## SnIrOsHf (#216)
DFT-PBE results
maximum magnetic moment on an individual atom: 0.36 Bohr magnetons
magnetization: 0.13 T
magnitude of the spin polarization at the Fermi level: 5 %
min(E_non-FM) − EFM: 8.3 meV per magnetic atom

## Mo3Ti3Si2B (#189)
DFT-r2SCAN results
net magnetic moment μ: 0.00 Bohr magnetons per atom

## LuLiCs2Sb2 (#115)
DFT-r2SCAN results
theoretical band-gap energy: 1.62 eV

## BaCdH4 (P21/c)
DFT-r2SCAN results
ρ_calc: 4.86 g/cm3
atomisation energy per atom: 2.30 eV atom⁻¹

## K2LiAlH6 (Fm-3m)
DFT-r2SCAN results
theoretical band-gap energy: 3.08 eV

## TiBeBaO4 (#173)
DFT-r2SCAN results
ρ_calc: 4.24 g/cm3
E_hull (compound itself excluded from the hull): 74 meV per atom
atomisation energy per atom: 6.34 eV atom⁻¹

## ZrCl (P-43m)
r2SCAN+rVV10 results
formation energy per atom: -0.83 eV atom⁻¹
experiment: ZrCl (R-3m): formation enthalpy -63 kcal/mol (single crystal, 298.15 K)

## strontium fluoride (#62)
an estimate of Ce³⁺'s light (PBEsol ΔSCF and a learned potential's force constants) results
estimated ΔE_Stokes(Ce³⁺): 0.57 eV
estimated FWHM of each of the two Ce³⁺ emission bands at 300 K: 296 meV

## Ag9Mg3Gd4 (#221)
DFT-PBE results
ρ_calc: 7.92 g/cm3
atomisation energy per atom: 2.90 eV atom⁻¹
electronic density of states at the Fermi level N(EF): 0.75 per eV per atom

## ZrY2O5 (#12)
DFT-r2SCAN results
ρ_calc: 5.24 g/cm3
atomisation energy per atom: 7.32 eV atom⁻¹

## ZnMg2Li3N3 (#119)
DFT-r2SCAN results
V/N: 9.9 A^3/atom

## double perovskite MoMnBa2O6
DFT-r2SCAN results
V/N: 13.7 A^3/atom
experiment: volume 13.69 Å³/atom (diffraction)

## Cs3Sb7 (#146)
HSEsol results
theoretical direct band gap: 1.27 eV
ρ_calc: 4.17 g/cm3
E_hull (compound itself excluded from the hull): 87 meV per atom

## Eu2SiSe4 (#11)
r2SCAN+rVV10 results
ρ_calc: 5.82 g/cm3
E_hull (compound itself excluded from the hull): -4 meV per atom
atomisation energy per atom: 4.48 eV atom⁻¹

## Ba2Sc2O5 (Ima2)
DFT-r2SCAN results
bulk modulus: 108 GPa

## Au2CsF7 (#15)
DFT-r2SCAN results
formation energy per atom: -1.60 eV atom⁻¹